Calculated properties

Crystal, Symmetry, System, Functional, Remark, Result, experiment
AgCu2PSe4, I-42m, -, r2SCAN, -, volume 21.8 Å³/atom, -
MgCd2Se3 (magnesium cadmium selenide), Cmc21, -, r2SCAN, -, mean lattice thermal conductivity at 300 K 4.478 W/(m K); mean lattice thermal conductivity at 300 K with a single isotope of each element 4.566 W/(m K), -
RaMgPH, P3m1, -0.5% biaxial strain in the (0001) plane, HSE06, -, volume 22.5 Å³/atom, -
27R-SiC, -, -1.6% biaxial strain in the (0001) plane, HSE06, -, calculated smallest direct gap 4.202 eV, "unstrained SiC (cubic, F-43m): smallest direct gap 6.0 eV (300 K)"
Sc3GaAl2N6 (scandium gallium aluminum nitride), P-3m1, on the lattice of Sc3InAl2N6, HSE06, -, calculated smallest direct gap 3.213 eV, -
AlN, Fm-3m, +2.4% biaxial strain in the (001) plane, PBEsol, without LO-TO splitting, top optical phonon 546 cm-1, "AlN (F-43m): highest zone-centre phonon 646 cm⁻¹ (film, infrared spectroscopic ellipsometry)"
YBiO2I2, P4mm, -, rVV10, -, lowest optical phonon at the zone centre (negative if imaginary) 48.13 cm⁻¹, -
Ba4Pt2ZnCuSb4, Imm2, -, PBEsol, -, density of states within about 0.4 eV of the Fermi level 0.265 states/eV per atom; highest zone-centre vibration of the computed cell 185.3 cm⁻¹, -